DFT results

ZrMn6GaSi5 [P-6m2]
functional: r2SCAN
near-Fermi-level density of states (DOS, window half-width ≈ 0.4 eV): 0.418 states/eV per atom
spin polarization near the Fermi level: 14.77 %
largest atomic spin magnetic moment: 2.175 μB

Ti2Ir3CuSi4 [P-4m2]
functional: OFR2
cell volume per atom: 14.6 Å3/atom

SrCo2NiF8 [P2/m]
functional: PBEsol
remark: not the ground state; without LO-TO splitting
maximum zone-center phonon frequency (no LO-TO splitting): 484 cm-1

YFeI [P-3m1], cell parameters taken from YGaI
functional: vdW-DF2
near-Fermi-level density of states (DOS, window half-width ≈ 0.2 eV): 0.528 states/eV per atom
spin polarization near the Fermi level: -65.26 %
largest atomic spin magnetic moment: 1.494 μB

Co2AlSi [Fm-3m], antiferromagnetic order between adjacent (110) planes
functional: rVV10
net spin moment: 0.00 Bohr magnetons per atom

SrGa2P2 [P6_3/mmc]
functional: TM
cell volume per atom: 22.0 Å3/atom

Co3Ga2Sn2 [R-3m]
functional: PET-OMat-S (machine-learned potential)
bulk modulus K: 124 GPa

Ba2CaTe3 [P-3m1]
functional: r2SCAN
Debye temperature from elastic wave velocities: 194.9 K

tetragonal thallium indium diselenide [I4/mcm]
functional: GW (G₀W₀@PBE)
theoretical bandgap: 1.35 eV
experiment: band gap = 1.12 eV (thermal gap from electrical transport)

bismuth selenobromide (BiSeBr) [P6_3mc]
functional: r2SCAN+D3(BJ)
bulk modulus K: 23 GPa

SrAgSn [P-6m2]
functional: r2SCAN
cell volume per atom: 27.8 Å3/atom

La6Mn2InGaS14 [P3], spins ferromagnetic
functional: LDA
net spin moment: 0.42 Bohr magnetons per atom